First-principles data

ThZr<sub>2</sub>Fe<sub>9</sub>(10-11) [R-3m, no. 166] by DFT-r2SCAN => surface energy 2.26 J m-2
Li<sub>4</sub>C<sub>3</sub> [C2/m, no. 12] by an optimally tuned hybrid (PBE-based) => excess of the minimum direct energy gap over E<sub>g</sub> as predicted by the optimally tuned hybrid 1.27 eV, tuned fraction of short-range exact exchange 24.7 %, spread of the WF selected for tuning 4.26 Å²
LuPdGa [Pnma], (210) surface by DFT-r2SCAN => surface energy 1.31 J m-2
ZnInAsSe [R3m, no. 160], fluorine at an interstitial site by a hydrogen-like model (on r2SCAN+rVV10's band mass) (remark: a hydrogen-like estimate) => acceptor energy level E<sub>A</sub> measured from the top of the valence band 0.04 eV, depth of the defect's deepest level from the nearer band edge 0.04 eV
Ga<sub>7</sub>Ti<sub>8</sub>IrF<sub>48</sub> [P-1, no. 2] by r2SCAN+U => crystal density 4.10 g/cc, decomposition energy (negative if stable) 53 meV atom⁻¹
Ba4HfTi3O12 [R3m], no spin by DFT-HSE06 => enthalpy of formation -3.28 eV atom⁻¹
Tb<sub>3</sub>Cu<sub>2</sub>Ge<sub>4</sub>(001) [C2/m, no. 12] by DFT-r2SCAN => WF 4.22 eV
Hf<sub>2</sub>CoAl<sub>3</sub>(10-10) [P6<sub>3</sub>/mmc, no. 194] by RPBE => DFT-RPBE adsorption energy E<sub>ads</sub> of Cl -2.129 eV
L10 CuAu(100) by r2SCAN+rVV10 => surface energy 1.62 J m-2
Fe<sub>14</sub>AlSi [P4/mmm, no. 123] by DFT-r2SCAN => degree of elongation of the equilibrium particle shape 1, flatness of the equilibrium crystal habit 1.05, weighted surface energy of the Wulff shape 2.417 J m-2, ΔE<sub>f</sub> (5 nm particle) 0.112 eV atom⁻¹, sphericity (Wulff construction) 0.97
BaBS3 [P21/c] by DFT-r2SCAN => volume per atom 25.9 Å3/atom
Cd2Sn2Sb3P [C2], (111) surface by DFT-r2SCAN => surface energy 0.44 J m-2
MnRh36Sn23 [R3] by DFT-r2SCAN => volume per atom 17.7 Å3/atom
Ho<sub>3</sub>Cu<sub>2</sub>Ga<sub>3</sub>(010) [Cmcm, no. 63] by RPBE => *CO adsorption energy ΔE from RPBE -1.17 eV
defect chalcopyrite CdAl<sub>2</sub>Te<sub>4</sub>(102) by DFT-r2SCAN => surface energy 0.43 J m-2
Cd<sub>2</sub>Ge<sub>2</sub>AsP<sub>3</sub> [C2, no. 5] by r2SCAN with spin-orbit coupling => ΔE<sub>valley</sub> (VBM, r2SCAN) 0.000 meV
Zn<sub>3</sub>TeS<sub>2</sub> [Imm2, no. 44] by DFT-HSE06 => volume per atom 22.7 Å3/atom
ScGeTe<sub>3</sub> [R-3, no. 148] by r2SCANh => volume per atom 32.5 Å3/atom
NaC<sub>2</sub>N<sub>3</sub> [P2<sub>1</sub>/c, no. 14] by DFT-r2SCAN => volume per atom 12.4 Å3/atom [experiment: volume 12.49 Å³/atom (295 K, diffraction)]
K2ZnSnTe4 [I-42m], (110) surface by DFT-r2SCAN => surface energy 0.20 J m-2
BiOS [I4/mmm] by DFT-r2SCAN => volume per atom 18.9 Å3/atom
Ag<sub>2</sub>In<sub>2</sub>Se<sub>3</sub>S [C2, no. 5], zinc at an interstitial site by the study of a defect (r2SCAN+rVV10, against HSE06's band edges) => defect formation energy E<sub>f</sub> (E<sub>F</sub> at midgap, most favorable chemical potentials) 1.42 eV, interstitial formation energy at mid-gap (elemental reference) -0.03 eV
Ag<sub>2</sub>CdZn<sub>3</sub>Ga<sub>2</sub>S<sub>8</sub> [P1, no. 1] by r2SCANh => calculated bandgap 2.67 eV
In<sub>2</sub>VTe<sub>4</sub> [P-3m1, no. 164] by r2SCAN+rVV10 => calculated direct band gap 0.74 eV